{"formula": "Hf₉Ta₂NbO₃", "sg": "P-3m1", "case": "-1.5% uniaxial deformation along [0001]", "xc": "PET-OMat-S (machine-learned potential)", "mean atomic volume [A^3/atom]": 17.4}
{"formula": "ScPtCuGa", "sg": "F-43m", "xc": "DFT (r2SCAN)", "density ρ [g/cm^3]": 10.08, "⟨dNN⟩ [Å]": 2.713, "unit cell dimension a [Å]": 6.266, "average nearest-neighbor distance at the 8-coordinate Ga site [Å]": 2.713}
{"formula": "C₃H₅NS₂", "sg": "P-1", "case": "at 1.5 GPa", "expt.": "C3H5NS2 (P-1): a = 5.484, b = 6.5, c = 7.676 Å (single crystal, 150 K, single-crystal diffraction, on the paper's own axes)", "xc": "HSE06+D3", "unit cell dimension a [Å]": 5.263, "b-axis lattice constant [Å]": 6.252, "c lattice constant [Å]": 7.444, "density ρ [g/cm^3]": 1.747, "⟨dNN⟩ [Å]": 1.208, "shortest S–neighbor distance in the first coordination shell [Å]": 1.664}
{"formula": "WAs", "sg": "Cmcm", "case": "(001) in-plane biaxial strain of +3%", "xc": "DFT (r2SCAN)", "density of states N(E) averaged over approximately EF ± 0.4 eV [states/eV per atom]": 0.537, "strain energy Es [meV/atom]": 23.66, "mean in-plane normal stress in the tension-positive convention [GPa]": 6.555}
{"formula": "FeGa2", "sg": "Fddd", "xc": "hybrid DFT (HSE06)", "theoretical bandgap [eV]": 0.67}
{"formula": "Si4CN3", "sg": "Cmmm", "xc": "DFT (r2SCAN)", "density ρ [g/cm^3]": 3.799, "⟨dNN⟩ [Å]": 2.066, "unit cell dimension a [Å]": 5.913, "b-axis lattice constant [Å]": 8.312, "c lattice constant [Å]": 2.959, "average nearest-neighbor distance at the 6-coordinate Si site [Å]": 2.087}
{"formula": "Li₃AcBi₂", "sg": "P-3m1", "xc": "WC", "remark": "doubtful: the gap is so narrow that the bands may be crossed or inverted", "theoretical smallest valence-to-conduction band gap at the same k-point [eV]": 0.619}
{"formula": "MnPt₆Ni", "sg": "P4/mmm", "xc": "DFT (PBEsol)", "mean atomic volume [A^3/atom]": 14.2}
{"formula": "Hf2Mn3Fe", "sg": "R-3m", "xc": "PBEsol+DMFT", "largest long-lived d-shell local moment in the paramagnetic state [μB]": 0.769, "instantaneous d-shell moment (maximum over sites) [μB]": 2.155, "quasi-particle mass in units of the bare band mass": 1.792}
{"formula": "UIr₂Si₂", "sg": "P4/nmm", "expt.": "volume 16.25 Å³/atom (diffraction)", "xc": "DFT-LDA", "remark": "not the ground state", "mean atomic volume [A^3/atom]": 16.0}
{"formula": "ZrSnSe₂Te₂", "sg": "P2/m", "xc": "DFT-LDA", "formation energy per atom [eV atom⁻¹]": -0.64}
{"formula": "TlInF₆", "sg": "R-3", "case": "constrained to the TlGaF₆ lattice", "xc": "DFT (PBEsol)", "remark": "doubtful", "hole effective mass mh* harmonically averaged over directions [m0]": 1.950}
{"formula": "C₈H₇ClO₂Ru", "sg": "P-1", "case": "at 4 GPa", "xc": "rVV10", "remark": "doubtful: the cell isn't fully relaxed", "theoretical smallest valence-to-conduction band gap at the same k-point [eV]": 2.334}
{"formula": "Mo3Au5", "sg": "Cmmm", "xc": "PBEsol+DMFT", "largest long-lived d-shell local moment in the paramagnetic state [μB]": 0.472, "instantaneous d-shell moment (maximum over sites) [μB]": 1.906, "quasi-particle mass in units of the bare band mass": 1.250}
{"formula": "C22H18B2", "sg": "P21/c", "xc": "vdW-DF2", "theoretical bandgap [eV]": 2.20}
{"formula": "Mo₂W₂PdPt₇", "sg": "Pmm2", "case": "+1.5% biaxial (001) strain at constant perpendicular cell length", "xc": "BEEF-vdW", "density of states N(E) averaged over approximately EF ± 0.4 eV [states/eV per atom]": 0.606}
{"formula": "UGeSe", "sg": "I4/mmm", "case": "+0.5% uniaxial deformation along [001]", "expt.": "unstrained UGeSe (UGeTe type, I4/mmm): ordered moment 0.3 μB (for U)", "xc": "mBEEF", "density of states N(E) averaged over approximately EF ± 0.2 eV [states/eV per atom]": 1.598, "spin polarization around the Fermi energy [%]": 87.12, "maximum local spin moment [μB]": 2.136}
{"formula": "orthorhombic MoF₆", "case": "[001] axis strained by +1.5%, remaining dimensions unchanged", "xc": "M05-2X", "theoretical bandgap [eV]": 9.65}
{"formula": "Hf₂Te", "sg": "C2/m", "case": "(001) in-plane biaxial strain of +2%", "xc": "HSEsol", "density of states N(E) averaged over approximately EF ± 0.4 eV [states/eV per atom]": 0.494}
{"formula": "ScGaAl₂N₄", "sg": "Cmmm", "case": "at 6 GPa", "xc": "hybrid DFT (HSE06)", "mean atomic volume [A^3/atom]": 9.2}
{"formula": "B19 TiPd", "case": "+0.5% uniaxial deformation along [001]", "expt.": "TiPd (Pmma): a = 4.55 Å (powder, X-ray diffraction, on the paper's own axes)", "xc": "DFT (r2SCAN)", "unit cell dimension a [Å]": 4.550, "b-axis lattice constant [Å]": 2.776, "c lattice constant [Å]": 4.899, "density ρ [g/cm^3]": 8.281, "⟨dNN⟩ [Å]": 2.718, "shortest Ti–neighbor distance in the first coordination shell [Å]": 2.718}
{"formula": "Mn₃Fe₇Co₂Pd₂", "sg": "P4mm", "xc": "DFT (r2SCAN)", "remark": "doubtful: it includes the strain energy of another functional's geometry", "formation energy per atom [eV atom⁻¹]": 0.18}
{"formula": "CrNi₂Te₄", "sg": "C2/m", "xc": "optPBE-vdW", "remark": "doubtful: it includes the strain energy of another functional's geometry", "formation energy per atom [eV atom⁻¹]": -0.11}
{"formula": "TiSe₂", "sg": "P6₃mc", "case": "-3% biaxial (0001) strain at constant perpendicular cell length", "xc": "HSE06+D3(BJ)", "density of states N(E) averaged over approximately EF ± 0.2 eV [states/eV per atom]": 0.196}